* HfPtS₄ (#10): optB88-vdW theoretical minimum vertical band gap 0.949 eV
* MnCoSi (P63/mmc): SCAN magnetic moment per atom 1.1 μ_B/atom
* AuBiNF (P3m1): PBE+D3(BJ) cell volume per atom 19 Å³ per atom
* Mn2S3O9 (P63/m): PBE+U formation energy -1.8 eV/atom
* α-CsPbI3 (Pm-3m), at 3 GPa: GGA-PBE a-axis length 6.102 Å, theoretical density 5.268 g/cm³, mean nearest-neighbor separation 3.304 Å, minimum distance from I to its nearest neighbors 3.051 Å, longest I bond length in the first coordination shell 3.051 Å, relative volume variation -13.27 % [lab value: CsPbI3 (cubic perovskite, Pm-3m) at ambient pressure: a = 6.289 Å]
* Pb₂TiSiO₆ (#123): SevenNet-l3i5 (machine-learned potential) elastic constant C44 115.5 GPa
* Pb6SnS7 (R-3m): GGA-PBE (remark: doubtful) orientationally averaged effective hole mass (harmonic average) 0.129 m_e
* ordered Sn₀.₅Ge₀.₅ (#186): GGA-PBEsol (remark: doubtful) near-Fermi-level density of states (DOS, window half-width ≈ 0.2 eV) 0.028 states/eV per atom
* ScAlO₃ (#221): r²SCAN cell volume per atom 9 Å³ per atom [lab value: ScAlO3 (Pnma): volume 9.30 Å³/atom (283 K, diffraction)]
* wolframite-type ScTaO₄ (#13): vdW-DF-cx theoretical energy gap 4.1 eV
* SnSi₂O₆ (#21): r²SCAN formation energy -2.5 eV/atom
* zinc-blende SnS: CHGNet 0.3.0 (machine-learned potential) total-energy difference E − E_Pnma 106.6 meV atom⁻¹